Computed values

| Formula | Space group | System | Method | Remark | Result | experiment |
|---|---|---|---|---|---|---|
| rock-salt MgS | Fm3̄m | - | revPBE | - | computed bandgap 2.80 eV | - |
| Cd₂Te₃Zn | Imm2 | uniaxial strain ε = -0.75% along [001] | MACE-MPA-0 (machine-learned potential) | - | cell volume per atom 34.2 A^3/atom | - |
| Ge₂N₈Si₃Sn | Pm | - | PBE | without LO-TO splitting | ω_max(Γ) 1011 cm⁻¹ | - |
| alpha-PbO2-type O₂Sn | - | -1% isotropic strain within the (010) plane | PBEsol | - | lattice constant a 4.700 Å; cell parameter along the b axis 5.816 Å; unit-cell edge length c 5.202 Å; mass density 7.040 g/cm^3; average distance from each atom to its closest neighbor 2.037 Å; shortest O–neighbor distance in the first coordination shell 2.037 Å | O2Sn (Pbcn): a = 4.714, b = 5.727, c = 5.214 Å (powder, X-ray diffraction, on the paper's own axes); unstrained O2Sn (P42/mnm): density = 7 g/cm³ (288 to 298 K) |
| Ca3F2Br4 | I4/mmm | - | PBE | - | cell volume per atom 34.6 A^3/atom | - |
| BiSbTe₃ | - | atomically thin sheet | PBE | - | ionization potential (IP) 5.23 eV | - |
| YTaO4 | I41md | - | SevenNet-0 (machine-learned potential) | - | heat of formation -3.21 eV/atom | YTaO4 (M' monoclinic, P2/c): formation enthalpy = -3.571 eV/atom (powder, 298 K, oxide melt solution calorimetry with literature oxide enthalpies) |
| Al₂Na₂SbSi | P4mm | - | PBE | - | mass density 2.902 g/cm^3; average distance from each atom to its closest neighbor 2.825 Å; lattice constant a 4.368 Å; unit-cell edge length c 7.492 Å; ⟨d⟩ from the Sb site to its 4 NNs 2.845 Å | - |
| Fe₆O₁₆Sr₄Te | Fmm2 | - | r2SCAN | - | highest spin moment of any atom 3.950 Bohr magnetons | - |
| As₃BiSe₃Te₃ | - | atomically thin sheet, lattice parameters set to BiSb₃Se₃Te₃ values | r2SCAN | - | E_vac − E_CBM 4.98 eV | - |
| Ga₃InTe₄ | P3m1 | - | GW (G₀W₀@PBE) | - | computed smallest valence-to-conduction band gap at the same k-point 0.943 eV | - |
| AuSbTe₂ | P3m1 | - | PBEsol | - | cell volume per atom 33.9 A^3/atom | - |
| fcc Ni | - | - | PBE | - | cell volume per atom 10.9 A^3/atom | volume = 10.94 Å³/atom (diffraction) |
| Cd₃Mg₃S₅Se | P3m1 | - | r2SCAN | doubtful: it includes the strain energy of another functional's geometry | heat of formation -1.19 eV/atom | - |
| 4H-CSi | - | +1.2% isotropic strain within the (0001) plane | PET-OMAD-S+D3(BJ) (machine-learned potential) | - | cell volume per atom 10.4 A^3/atom | unstrained CSi (R3m): volume = 10.34 Å³/atom (diffraction) |
| Bi₂MnO₆V | C2/c | - | PBE+U | - | lattice constant a 9.550 Å; cell parameter along the b axis 5.787 Å; unit-cell edge length c 9.894 Å; β (conventional cell) 108.4 degrees | - |
| cubic HfO₃Pb | - | - | r2SCAN | - | mass density 10.31 g/cm^3; average distance from each atom to its closest neighbor 2.230 Å; lattice constant a 4.119 Å; minimum distance from Pb to any other atom 2.912 Å | - |
| BaTaO3 | Pm-3m | - | AM05 | - | density of electronic states g(E) within roughly 0.2 eV on either side of the Fermi level 0.229 states/eV per atom | - |
| CaF₄Mg | Cmc2₁ | under 8 GPa pressure | PBE | - | lattice constant a 3.792 Å; cell parameter along the b axis 14.02 Å; unit-cell edge length c 5.287 Å; mass density 3.317 g/cm^3; average distance from each atom to its closest neighbor 1.986 Å; shortest Mg–neighbor distance in the first coordination shell 1.902 Å | - |
| PdAg3 | Cmmm | - | PBE | - | mass density 10.45 g/cm^3; average distance from each atom to its closest neighbor 2.880 Å; lattice constant a 5.795 Å; cell parameter along the b axis 8.051 Å; unit-cell edge length c 2.929 Å; ⟨d⟩ from the Pd site to its 12 NNs 2.891 Å | - |
| CoF3 | R-3c | - | PBEsol | - | net magnetic moment μ 0.51 μB per atom | - |
| natroxalate (CNaO₂) | - | uniaxial strain ε = -0.5% along [010] | PBEsol | without LO-TO splitting | ω_max(Γ) 1642 cm⁻¹ | unstrained CNaO2 (P21/c): highest zone-centre phonon = 1643 cm⁻¹ (Raman microprobe) |
| Bi₂S₃Sb₂Te₃ | Cm | (010) in-plane biaxial strain of +2%, no out-of-plane cell relaxation | PBE+D3(BJ) | - | average distance from each atom to its closest neighbor 2.831 Å; shortest Sb–neighbor distance in the first coordination shell 2.697 Å; distance from antimony to the furthest atom in its first coordination sphere 2.786 Å | - |
| Ge3Hf3N8 | P-6 | - | PET-OMat-S (machine-learned potential) | - | VRH shear modulus G 34.98 GPa; Hill Young's modulus E_H 96.89 GPa; C11 189.3 GPa; C12 129.0 GPa; C13 92.47 GPa; C33 261.9 GPa | - |
| CdHg₂Mg₂Se₅ | I4̄m2 | - | LDA | - | compression modulus 54 GPa | - |
| C₈Rb | P6/mmm | - | PBE+D3 | - | cell volume per atom 13.7 A^3/atom | - |
| HfO₆SnSr₂ | I4/m | uniaxially strained by +2% along [110], zero transverse strain | LDA | - | average distance from each atom to its closest neighbor 2.153 Å; shortest O–neighbor distance in the first coordination shell 2.036 Å | - |
| CuGaO₂ | Cmc2₁ | under 5 GPa pressure | PET-OMat-S (machine-learned potential) | - | cell volume per atom 11.5 A^3/atom | CuGaO2 (R-3m) at ambient pressure: volume = 11.32 Å³/atom (diffraction) |
| Al₂NP | P3m1 | - | B3LYP | - | computed bandgap 0.93 eV | - |
| cubic BaZrO3 | Pm-3m | - | GLLB-SC | - | m_e* 0.58 m0 | - |
| Fe₁₁O₁₆Zn | P4̄m2 | - | PBE+U | - | lattice constant a 6.118 Å; unit-cell edge length c 8.504 Å | - |
| Ge₄Li₉ | P6₃/mmc | - | PBE | - | density of electronic states g(E) within roughly 0.4 eV on either side of the Fermi level 0.205 states/eV per atom | - |